DFT results

r²SCAN predicts that a (001) slab of Hf4VC5 [I4/mmm] (11.2 Å film) has an electronic density of states near the Fermi level (within about 0.2 eV) of 0.253 states/eV per atom. HSEsol predicts that a (10-10) slab of La6GaSn2 [P-62m] (21.2 Å film) has an electronic density of states near the Fermi level (within about 0.2 eV) of 1.006 states/eV per atom. GGA-PBEsol predicts that TiMoGe4 [F222] has an electronic density of states near the Fermi level (within about 0.2 eV) of 0.509 states/eV per atom. MS-PBEl gives Sr5CaZn4 [P4/mmm] an electronic density of states near the Fermi level (within about 0.2 eV) of 0.817 states/eV per atom. HSE12 predicts that a (100) slab of Pt6Ni5Al [C2/m] (12.9 Å film) has an electronic density of states near the Fermi level (within about 0.2 eV) of 0.231 states/eV per atom, a spin polarization ratio near the Fermi energy of -7.21 % and a maximum spin magnetic moment on a single atom of 1.397 μ_B. r²SCAN predicts that a (110) slab of YScCu [I4mm] (11.7 Å film) has an electronic density of states near the Fermi level (within about 0.2 eV) of 1.262 states/eV per atom. AM05 gives L12 CrPt3 [Pm-3m] an electronic density of states near the Fermi level (within about 0.2 eV) of 1.208 states/eV per atom, an average v_F of 3.223 10⁵ m/s, a spin polarization ratio near the Fermi energy of 56.98 % and a maximum spin magnetic moment on a single atom of 2.589 μ_B. Measurements on it find an ordered moment of 2.88 μB (for Cr, polarized neutron diffraction). r²SCAN predicts that a (001) slab of MnRhP [Pnma] (14.0 Å film) has an electronic density of states near the Fermi level (within about 0.2 eV) of 0.397 states/eV per atom, a spin polarization ratio near the Fermi energy of -13.60 % and a maximum spin magnetic moment on a single atom of 4.021 μ_B. r²SCAN predicts that Mg5HfAg4 [P4/mmm] has an electronic density of states near the Fermi level (within about 0.2 eV) of 0.444 states/eV per atom. r2SCAN+SOC gives a (10-10) slab of Ca2Pd6As3 [P-62m] (18.9 Å film) an electronic density of states near the Fermi level (within about 0.2 eV) of 0.308 states/eV per atom. r²SCAN predicts that a (100) slab of Pt2AgGa2 [P4/mbm] (3.7 Å film) has an electronic density of states near the Fermi level (within about 0.2 eV) of 0.452 states/eV per atom. r²SCAN predicts that a (110) slab of Ta5Mn4Rh [P4/mmm] (8.5 Å film) has an electronic density of states near the Fermi level (within about 0.2 eV) of 0.695 states/eV per atom.